* hafnium trisulphide (P2₁/m), uniaxial strain ∥ [100]: +3%: DFT-LDA theoretical minimum direct band gap 0.956 eV; vs lab value: HfS3 (monoclinic ZrSe3-type, P21/m): smallest direct gap 2.3 eV (nanostructure, UV-vis-NIR absorption)
* HfVSi2O7 (C2), at 1.5 GPa: SCAN highest spin magnetic moment among all atomic sites 2.639 Bohr magnetons
* beryllium telluride (R3̄m): PET-MAD-S 1.6+D3(BJ) (machine-learned potential) lattice thermal conductivity (κ_xx + κ_yy + κ_zz)/3 at 300 K 18.44 W/(m·K), phonon thermal conductivity κ_ph in the plane normal to c at 300 K 26.19 W/(m·K), κ_L along the c axis at 300 K 2.942 W/(m·K), mean κ_lat of the monoisotopic crystal at T = 300 K 20.14 W/(m·K)
* Zr2PtSi2 (P4/mbm): PET-OMat-S (machine-learned potential) ΔH_f -1.03 eV/atom
* Ti₃GaC (Pm3̄m): SG4 lowest ω_opt(Γ) (< 0 if imaginary) 167.2 cm⁻¹
* PtNiCuAl3 (P4mm): MACE-MPA-0 (machine-learned potential) (remark: without LO-TO splitting) highest-frequency Γ mode without LO–TO splitting 329 cm⁻¹
* CaMgS2 (Cmcm): HSE06 hybrid DFT theoretical minimum direct band gap 4.120 eV, reciprocal of the direction-averaged inverse hole effective mass 0.518 mₑ
* PbZnSSe (P63mc), at 2 GPa: HSE06 hybrid DFT theoretical E_gap 1.08 eV
* ordered ZrVSn₀.₅Ge₀.₅ (Imma): PET-MAD-S 1.6 (machine-learned potential) aggregate shear-wave velocity V_S 2.517 km s⁻¹, Debye temperature from elastic constants 318.6 K
* Hf₃PbO₈ (P4̄3m): DFT-LDA ε_∞ (isotropic average) 5.807, orientationally averaged refractive index in the long-wavelength limit 2.410, Δn (n_e − n_o) 0.000
* TiAl3-type Pd₃In, uniaxial strain ∥ [110]: +2.25%: optB88-vdW DOS within ~0.2 eV of E_F 0.393 states/eV per atom, avg. Fermi velocity v_F 6.626 10⁵ m/s, total energy per atom referenced to zero strain 2.306 meV atom⁻¹, uniaxial stress (tension positive) 1.801 GPa
* gallium monoarsenide, uniaxial strain ∥ [001]: +1.5%: PBEsol on HSE06 bands with spin–orbit coupling electron mobility averaged over all directions at 300 K 9738 cm²/Vs, μ_n (∥ stress, 300 K) 9514 cm²/Vs, electron mobility μ_e at 300 K averaged over directions normal to the stress axis 9850 cm²/Vs, p-type carrier mobility at 300 K (orientational average) 547.2 cm²/Vs, μ_p (∥ stress, 300 K) 407.7 cm²/Vs, average μ_h normal to the stress axis at 300 K 616.9 cm²/Vs; vs lab value: unstrained GaAs (ZnS type, F-43m): electron mobility 8500 cm²/(V s); unstrained GaAs (zincblende, F-43m): hole mobility 400 cm²/(V s) (300 K, pure)
* CdLaYAl (F4̄3m), keeping the MgLaYAl lattice: DFT-LDA DOS within ~0.2 eV of E_F 0.926 states/eV per atom, avg. Fermi velocity v_F 2.618 10⁵ m/s
* Sc₄P₃Se (Pm3̄m): r2SCAN+SOC DOS within ~0.2 eV of E_F 0.202 states/eV per atom
* Ga5As2Sb3 (Imm2): r2SCAN meta-GGA crystallographic density D_x 5.455 g/cm^3, average nearest-neighbor distance 2.529 Å, lattice parameter along the a axis 4.213 Å, unit-cell parameter b 21.07 Å, unit-cell edge length c 5.925 Å, avg. NN distance at the Ga site (4 neighbors) 2.578 Å
* K2Sn2Se5S (P1): DFT-LDA ΔH_f -0.63 eV/atom